Calculated properties

hexagonal VB2, O_B, site fraction 1/16
functional: DFT (PBEsol)
lattice parameter a: 2.992 angstrom
length of lattice vector c: 3.018 angstrom
average distance from the dopant site to its 3 nearest neighbors: 1.682 angstrom
lattice volume change on a per-atom basis: 2.373 %

AlPd, (001)-oriented film, about 7 Å thick, with platinum in place of the outermost aluminum
functional: DFT (PBEsol)
D(E) averaged from about 0.2 eV below to about 0.2 eV above EF: 0.431 states/eV per atom

SnCdP2 in R3m, In_Cd, site fraction 1/7
functional: DFT (PBEsol)
remark: doubtful: the average over energy may be far from the value at the Fermi level itself, and can even change the other way
D(E) averaged from about 0.4 eV below to about 0.4 eV above EF: 0.162 states/eV per atom

eta2-AlCu in C2/m, (010) surface, 8.0 Å film
functional: DFT (LDA)
calculated E_gap: 0.00 eV
experiment: bulk AlCu (C2/m): band gap 0 eV (metallic, no gap)

GeSi2C2Sn in P3m1, B_C (next to 3 Si and 1 Sn), site fraction 1/8
functional: PET-MAD-S 1.6 (machine-learned potential)
energy of substitution: -0.95 eV

fluorite-type CoSi2 in Fm-3m, (111) surface, t_film = 15.3 Å
functional: DFT (PBEsol)
D(E) averaged from about 0.2 eV below to about 0.2 eV above EF: 0.463 states/eV per atom

Cu2SrSb2 in P4/nmm
functional: optB86b-vdW
D(E) averaged from about 0.2 eV below to about 0.2 eV above EF: 0.326 states/eV per atom

L12 Fe3Pd in Pm-3m, (111) surface, 6.5 Å film
functional: DFT (PBEsol)
total magnetic moment per atom: 2.26 μB/atom

Y2Ca2CAs2 in P-6m2
functional: PET-OMat-S (machine-learned potential)
c44: 26.35 GPa

Cr4SO3Br4, 2D slab
functional: DFT (PBEsol)
largest local magnetic moment (spin contribution): 2.750 Bohr magnetons
ΔE_mix vs. isostructural 2D CrSBr and 2D CrOBr: 85.39 meV atom⁻¹

B2 CuSc, Ta_Sc, site fraction 1/16
functional: DFT (r2SCAN)
D(E) averaged from about 0.4 eV below to about 0.4 eV above EF: 0.725 states/eV per atom

Pt3Ge in C2/m, (010) surface, t_film = 3.9 Å
functional: DFT (PBE)
γ_surf: 1.91 J/m^2

monoclinic SnCu2S3, (010) surface, t_film = 5.8 Å
functional: PBE+D3(BJ)
remark: doubtful: it includes the strain energy of another functional's geometry
γ_surf: 0.65 J/m^2

Sn5Ge3 in P-43m
functional: DFT (PBEsol)
remark: doubtful: it includes the strain energy of another functional's geometry
ΔH_mix from the Fd-3m end members Ge and Sn: 38.62 meV atom⁻¹

rock-salt NbC in Fm-3m, (001) surface, 4.5 Å film
functional: DFT (r2SCAN)
work function φ: 3.28 eV
experiment: NbC (Fm-3m): work function 3.8 eV

β-NaS in P6_3/mmc, (11-20) surface, t_film = 11.3 Å
functional: DFT (LDA)
remark: doubtful: it includes the strain energy of another functional's geometry
γ_surf: 0.52 J/m^2

BiNb6Sb in Pm-3, neutral V_Bi, 32-atom supercell, referenced to the pure elements
functional: DFT (PBE)
formation energy E_f: 3.89 eV

AuLa, (110)-oriented film, about 10 Å thick, with yttrium in place of the outermost lanthanum
functional: DFT (LDA)
D(E) averaged from about 0.2 eV below to about 0.2 eV above EF: 0.817 states/eV per atom

zinc-blende BP in F-43m
functional: DFT (PBE)
cell volume per atom: 11.7 Å3/atom
experiment: volume 11.68 Å³/atom (diffraction)

Cu2CaO3 in Pmmn, Al_Cu, site fraction 1/8
functional: DFT (PBE)
lattice parameter a: 4.347 angstrom
b-axis lattice constant: 9.909 angstrom
length of lattice vector c: 3.657 angstrom
average distance from the dopant site to its 4 nearest neighbors: 1.818 angstrom
lattice volume change on a per-atom basis: 2.210 %

gamma-Si3N4
functional: DFT (PBE)
highest Γ-point phonon frequency of the simulation cell: 935.8 1/cm

InGaS2 in P63mc, sheet, 1 layer
functional: DFT (LDA)
calculated minimum direct energy gap: 1.918 eV

Mo5As4 in I4/m, (110) surface, t_film = 20.5 Å
functional: DFT (PBE)
work function φ: 4.16 eV

Ag2BrCl in P4/mmm
functional: GFN1-xTB (tight binding)
Hill-averaged shear modulus GH: 8.76 GPa
Hill-averaged Young's modulus: 24.99 GPa
mixing enthalpy with respect to Fm-3m AgBr and Fm-3m AgCl: -3.246 meV atom⁻¹
Poisson's ratio νH in the Hill approximation: 0.426
longitudinal sound speed in the polycrystalline material: 3.409 km s⁻¹
isotropic aggregate VS: 1.225 km s⁻¹

AlInPAs in P3m1, (11-20) surface, t_film = 10.3 Å
functional: DFT (LDA)
E_vac − E_VBM: 5.35 eV

B2 IrAl in Pm-3m
functional: PW91
remark: doubtful
D(E) averaged from about 0.4 eV below to about 0.4 eV above EF: 0.270 states/eV per atom

Sc5InN5Sb in P3m1
functional: r2SCAN+SOC
remark: doubtful
D(E) averaged from about 0.4 eV below to about 0.4 eV above EF: 0.171 states/eV per atom

PbGe7 in P3m1
functional: DFT (PBEsol)
remark: doubtful
D(E) averaged from about 0.4 eV below to about 0.4 eV above EF: 0.123 states/eV per atom

TiHf2C3 in P-3m1, B_C (next to 3 Hf and 3 Ti), site fraction 1/12
functional: PET-OMat-S (machine-learned potential)
energy of substitution: 1.16 eV

bcc W, (111) surface, t_film = 4.6 Å
functional: RPBE
remark: doubtful
work function φ: 3.80 eV
experiment: work function 4.6 eV ((111) face, clean substrate before CO adsorption)

MoHfN2 in P-6m2, (11-20) surface, t_film = 7.3 Å
functional: DFT (PBEsol)
work function φ: 3.27 eV

BaSrCuO3 in C2/m
functional: MACE-MPA-0 (machine-learned potential)
Hill-averaged shear modulus GH: 46.47 GPa
Hill-averaged Young's modulus: 118.6 GPa
Poisson's ratio νH in the Hill approximation: 0.276
longitudinal sound speed in the polycrystalline material: 5.113 km s⁻¹
isotropic aggregate VS: 2.845 km s⁻¹
Debye temperature from elastic constants: 372.6 K